Y5As3 in P63/mcm by HSE06 → density of states within about 0.4 eV of the Fermi energy 0.574 states/eV per atom
lanthanum indium germanide La3In4Ge in I4/mcm, no. 140, Tl on the In site, sublattice concentration 1/16 by optB88-vdW (remark: doubtful: the cells may differ in a second way, such as a distortion that only some of them made, so their differences needn't come from the stated change) → density of states within about 0.4 eV of the Fermi energy 0.656 states/eV per atom
ordered Zr0.5Ti0.5Pd7 in P4/mmm, no. 123, neutral Ti on the Pd site (site 3 of 5), supercell size: 32 atoms, reference: pure elements by HSE06 (remark: doubtful: it includes the strain energy of another functional's geometry) → ΔEf -2.53 eV
vanadium copper oxide VCu3O6 in Cmc2_1, no. 36 by LDA (remark: doubtful: it includes the strain energy of another functional's geometry) → formation energy -1.25 eV per atom
sodium indium antimonide NaInSb in P1, no. 1 by HSE06 → calculated largest gap near EF 0.264 eV, calculated HOMO-LUMO gap 0.264 eV
Mg3Sc3CuGe2 in P-62m, (10-10) surface, 12.1 Å film by PBEsol → WF 3.29 eV
ordered NbWSe0.5Te3.5 in P3m1, no. 156, Sb on the Te site (site 6 of 7), sublattice concentration 1/21 by LDA (remark: doubtful: it includes the strain energy of another functional's geometry) → substitution energy E_sub 1.31 eV
intermetallic NiAl12(001) surface in Im-3, no. 204, film thickness 7.5 Å by HSE12s (remark: doubtful) → density of states within about 0.2 eV of the Fermi energy 0.325 states/eV per atom
SnSSe in R3m, no. 160 by r2SCAN → length of lattice vector a 7.572 Å, lattice parameter c 18.47 Å
Ga4Al3P3As4 in Cm, no. 8, Hg on the Al site (next to 2 As and 2 P), sublattice concentration 1/6 by LDA (remark: doubtful) → total spin moment per cell 0.164 μ_B, largest atomic spin magnetic moment 0.012 μ_B
intermetallic Sc5PtIn4 in P4/mmm, no. 123 by r²SCAN+SOC → formation energy -0.70 eV per atom
lanthanum copper oxide LaCuO3 in Imma, no. 74 by HSE06 → density of states within about 0.4 eV of the Fermi energy 0.191 states/eV per atom
ordered Ba0.75Sr0.25O2 in Fmmm, no. 69 by r2SCAN (remark: doubtful) → conduction-band effective mass 0.75 m₀
sodium gold carbide NaAuC2 in P4/mmm, no. 123, (110)-oriented surface, film thickness 7.9 Å by LDA → E_vac − E_CBM 4.41 eV
ordered InTe0.5Se0.5, neutral Te on the Se site in a sheet, supercell size: 36 atoms by HSE06 (remark: doubtful) → IP 6.14 eV
ordered Mg2Hf0.5Zr0.5Pb in P4/mmm, no. 123 by LAK → density of states within about 0.4 eV of the Fermi energy 0.430 states/eV per atom
ordered Zr0.5Ti0.5S2 in P2/m, no. 10, nanosheet, 2-layer stack by r²SCAN+D3(BJ) → IP 6.42 eV
calcium chromium nitride Ca2CrN3 in P-1, no. 2, (100)-oriented surface, film thickness 14.1 Å by HSE06 → calculated bandgap energy 1.85 eV
lithium thallium gallium fluoride LiTl2GaF6 in P-3m1, no. 164 by SevenNet-l3i5 (machine-learned potential) (remark: without LO-TO splitting) → maximum zone-center phonon frequency (no LO-TO splitting) 530 cm^-1
ordered CdSe0.5Te0.5 in I-42d, no. 122 by r2SCAN → formation energy -0.65 eV per atom
Sb2H8IBr in P4mm, no. 99 by PET-OMAD-S+D3(BJ) (machine-learned potential) → bulk elastic modulus 24 GPa
Pd2InGa in P63/mmc by PBEsol → calculated bandgap energy 0.00 eV
intermetallic FePtPdNi(100) surface in I-4m2, no. 119, film thickness 5.7 Å by PBEsol → calculated bandgap energy 0.00 eV
intermetallic Mg5Cu, thin (10-10)-oriented layer, approximately 9 Å in thickness, {11-20}-oriented in the parent hexagonal frame, silver in place of the outermost magnesium by optB88-vdW → density of states within about 0.2 eV of the Fermi energy 0.352 states/eV per atom
Sc3RhIn3Sn2 in P-62m, (10-10) surface, 6.3 Å film by HSE06 → WF 4.09 eV
ZrTiSi2Se2 in P4mm, neutral Se-on-Si antisite, 24-atom cell, from the pure elements by r2SCAN → ΔEf 0.63 eV
Y8Sb3Te4 in C2/m, no. 12, Bi on the Sb site (site 1 of 2), sublattice concentration 1/6 by PET-OMAD-S (machine-learned potential) → substitution energy E_sub 0.61 eV
intermetallic AgSn in P6_3/mmc, no. 194 by r2SCAN → calculated bandgap energy 0.00 eV
intermetallic Mg3Y3PdGa2 in P31m, no. 157, neutral Pd on the Ga site, supercell size: 27 atoms by r2SCAN → mean radial displacement of the defect's first coordination shell (positive outward) -0.009 Å, largest displacement magnitude among host-lattice atoms 0.047 Å
TaPtZn2 in P4mm by HSE06 → density of states within about 0.4 eV of the Fermi energy 0.251 states/eV per atom
PtIn2 in Fm-3m by LDA → density of states within about 0.4 eV of the Fermi energy 0.396 states/eV per atom
CuS in F-43m by PBEsol+D3(BJ) → volume 16.5 Å3/atom [measured: CuS (P63/mmc): volume 16.96 Å³/atom (295 K, diffraction)]